compound	space group	method	result	observed
KCuZrS3	Cmcm	hybrid DFT (HSE06)	calculated least direct gap 1.50 eV	optical gap 1.4 eV (at an unstated temperature, by diffuse reflectance, on a powder)
RhSbS	P213	hybrid DFT (HSE06)	calculated least direct gap 1.82 eV; calculated band gap with spin-orbit coupling 1.44 eV	-
Ra2Si	Pnma	hybrid DFT (HSE06)	calculated least direct gap 0.22 eV; density 6.28 g/cm³; energy above competing phases -9 meV/atom	-
HfSi2O6	C2/c	hybrid DFT (HSE06)	calculated least direct gap 7.52 eV; calculated band gap with spin-orbit coupling 7.43 eV	-
Eu2AsI	R-3m	hybrid DFT (HSE06)	calculated least direct gap 1.13 eV	-
tungsten disulfide	P63/mmc	HSE06+D3	calculated least direct gap 2.40 eV; density 8.19 g/cm³; energy above competing phases -911 meV/atom	smallest direct gap 1.97 eV (roughly, as the A exciton's energy, at an unstated temperature, by spectroscopic ellipsometry, on exfoliated multilayer flakes), density 7.5 g/cm³ (tungstenite, hexagonal, 283 K)
KNaLaNbO5	P4/nmm	hybrid DFT (HSE06)	calculated least direct gap 5.12 eV	-
wurtz-stannite Cu2CdSiS4	-	hybrid DFT (HSE06)	calculated least direct gap 2.38 eV	band gap 2.45 eV (orthorhombic)